## MoWSe3Te (C2/m), 2D slab, 1L
r2SCAN+D3(BJ) results
remark: doubtful
electron affinity (EA): 4.07 eV

## ordered MoSe0.5Te1.5 (Pmn2_1), 2D slab, N = 2 layers
rev-vdW-DF2 results
remark: doubtful
electron affinity (EA): 3.91 eV

## aluminum chloride (AlCl3) (C2/m), 2D slab, N = 2 layers
r2SCAN+D4 results
electron affinity (EA): 2.12 eV

## ordered MoTe0.25Se1.75, 2D slab
DFT-PBE results
remark: doubtful
electron affinity (EA): 3.98 eV

## magnesium oxide (MgO), (001) facet, 12.7 Å thick film
DFT-HSE06 results
electron affinity (EA): 1.43 eV
measured: MgO (rocksalt, Fm-3m): electron affinity 0.85 eV (300 K)

## CdCl2-type cadmium bromide, 2D slab, N = 2 layers
HSEsol results
electron affinity (EA): 3.88 eV

## SnGeN2 (Ima2), (010) surface, 7.7 Å film
DFT-r2SCAN results
electron affinity (EA): 3.35 eV

## Rb2LiFeF6 (P-3m1), (11-20) surface, 6.1 Å film
DFT-PBE results
electron affinity (EA): 4.03 eV

## Li4NCl(11-20) (R-3m), 7.2 Å thick film
HSE06@PBE results
electron affinity (EA): 1.81 eV

## ordered Mg0.5Cd0.5S(11-20) (R3m), 4.1 Å thick film
HSE06@PBE results
electron affinity (EA): 3.33 eV

## Cd2SnSe2Te(11-20) (P-3m1), 8.3 Å thick film
PBE+D3 results
electron affinity (EA): 4.36 eV

## wurtzite cadmium sulfide(10-10), 3.6 Å thick film
r2SCAN+D4 results
electron affinity (EA): 3.55 eV
measured: CdS (P63mc): electron affinity 4.8 eV (single crystal, photoemission)